V2Mn4BeB2 (I4/mcm, no. 140) by r²SCAN → magnetic moment 0.00 μ_B/atom
La5Pt2As (I4/mcm, no. 140) by GGA-PBE → mass density 8.51 g/cm3, atomization energy per atom 5.34 eV/atom, DOS at E_F 0.86 per eV per atom
cubic ruthenium ditelluride by GGA-PBE → average volume per atom 22.5 Å3/atom [lab value: volume 21.75 Å³/atom (diffraction)]
Ba2NdBiO6 (C2/m, no. 12) by GGA-PBE (remark: 4f moments left out) → magnetic moment 0.00 μ_B/atom